DFT results

Calculations on triclinic NaLi3MoO5 (sodium lithium molybdenum oxide) (space group No. 2) with r2SCAN+U yield a formation energy per atom of -2.16 eV atom⁻¹.
With r2SCAN+U, we obtain for MnTi2O6 (space group P42/mnm) a calculated energy gap of 1.28 eV.
With r2SCAN+rVV10, we obtain for HgSc2S4 (space group Fd-3m) a formation energy per atom of -1.66 eV atom⁻¹.
With DFT-r2SCAN, we obtain for KBe4P3 (space group R-3m) a cell volume per atom of 15.6 A^3/atom.
Calculations on Ta2Mo3O14 (space group R-3m) with r2SCAN+rVV10 yield a crystal density of 5.13 g/cm3 and a cohesive energy Ec of 6.35 eV atom⁻¹.
Calculations on hexagonal Re4OsC2 (rhenium osmium carbide) (space group No. 194) with DFT-r2SCAN yield a cell volume per atom of 11.9 A^3/atom.
Calculations on trigonal KLiAgSbS4 (space group No. 144) with DFT-HSE06 yield a calculated lowest direct bandgap of 2.74 eV and a calculated band gap in the presence of spin-orbit coupling of 2.67 eV.
Calculations on Lu2HfO4Se (space group R-3m) with an optimally tuned hybrid with spin-orbit coupling yield a calculated energy gap of 4.22 eV.
With r2SCAN+rVV10, we obtain for AlB2-type magnesium diboride (space group No. 191) a compression modulus of 154 GPa. When MgB2 (P6/mmm) is measured, the bulk modulus is 151 GPa.
Calculations on tetragonal PbCu16Zn8Ge7S32 (space group No. 81) with r2SCANh yield a calculated band gap in the presence of spin-orbit coupling of 1.06 eV, a crystal density of 4.53 g/cm3 and an E_hull (compound itself excluded from the hull) of 12 meV atom⁻¹.
Calculations on the (110) surface of Al4SiAs2Te (space group I-4) with DFT-r2SCAN yield an Ead (intact NH3, r2SCAN) of -1.61 eV.
Calculations on tetragonal Ca2CuO2I2 (space group No. 124) with r2SCAN+U+rVV10 yield a crystal density of 4.56 g/cm3 and an E_hull (compound itself excluded from the hull) of 22 meV atom⁻¹.
With DFT-r2SCAN, we obtain for triclinic RbGaH3 (rubidium gallium hydride) (space group No. 2) a formation energy per atom of -0.27 eV atom⁻¹.
Calculations on Cd2Al6Te11 (space group P21) with r2SCAN+rVV10 yield a net magnetic moment μ of 0.00 μ_B/atom.
Calculations on orthorhombic TaMo2Te5I (space group No. 59) with DFT-r2SCAN yield a cell volume per atom of 27.6 A^3/atom.
Calculations on tetragonal LiSr2IrO6 (lithium strontium iridium oxide) (space group No. 87) with DFT-r2SCAN (remark: the magnetic order is undecided) yield a maximum magnetic moment on an individual atom of 0.76 Bohr magnetons, a magnetization of 0.19 T and a min(E_non-FM) − EFM of 3 meV per magnetic atom.
Calculations on monoclinic Na2GaAlO4 (sodium gallium aluminum oxide) (space group No. 10) with DFT-r2SCAN yield a formation energy per atom of -2.41 eV atom⁻¹.
Calculations on cubic Ca24Sn3PoO32 (space group No. 221) with DFT-r2SCAN yield a cell volume per atom of 14.5 A^3/atom.
With DFT-r2SCAN, we obtain for the (1 1 1) surface of cubic Fe7Ni16B6 (iron nickel boride) (space group No. 216) an Ead (intact H2O, r2SCAN) of -0.75 eV.
With DFT-r2SCAN, we obtain for NaSr4SiS4 (space group P-421m) a cell volume per atom of 27.0 A^3/atom.
Calculations on the (20-21) surface of Mn2Ni3Si (space group P63/mmc) with DFT-r2SCAN yield a surface formation energy of 2.24 J m-2.
With DFT-r2SCAN, we obtain for tetragonal KCu2Si2 (potassium copper silicide) (space group No. 139) a formation energy per atom of 0.08 eV atom⁻¹.
With DFT-r2SCAN, we obtain for the (0 1 1) surface of orthorhombic Ru2PtGa4 intermetallic (space group No. 38) a surface formation energy of 1.27 J m-2.
Calculations on Li2Ba(O2)2 (space group C2/c) with DFT-HSE06 yield a formation energy per atom of -1.56 eV atom⁻¹.
With DFT-HSE06, we obtain for monoclinic Sn5O6 (tin oxide) (space group No. 13) a calculated lowest direct bandgap of 1.17 eV.
Calculations on the (1 1 1) surface of orthorhombic NbW2B (niobium tungsten boride) (space group No. 59) with DFT-r2SCAN yield a surface formation energy of 3.36 J m-2.
Calculations on tetragonal In5Ga2AlAs8 (indium gallium aluminum arsenide) (space group No. 81) with DFT-HSE06 yield a calculated band gap in the presence of spin-orbit coupling of 0.71 eV, a crystal density of 5.30 g/cm3 and an E_hull (compound itself excluded from the hull) of 11 meV atom⁻¹.
With DFT-PBEsol, we obtain for CuAl2-type dichromium boride a cell volume per atom of 9.1 A^3/atom. As measured, it has a volume of 9.67 Å³/atom (diffraction).
With DFT-r2SCAN, we obtain for tetragonal UNTe (space group No. 129) a cell volume per atom of 21.9 A^3/atom. In the lab, it shows a volume of 19.60 Å³/atom (diffraction).
With DFT-r2SCAN, we obtain for monoclinic CuAl3PN5 (1 0 1) (space group No. 4) a surface formation energy of 2.06 J m-2.
With DFT-r2SCAN, we obtain for the H_i defect in rhombohedral MgInAlSiO6 (space group No. 146) (remark: may include the filling of a band) an interstitial hydrogen binding energy of -2.87 eV.
Calculations on Li2Mg2Hf3N6 (space group P3m1) with DFT-HSE06 yield a calculated lowest direct bandgap of 1.96 eV and a calculated band gap in the presence of spin-orbit coupling of 0.91 eV.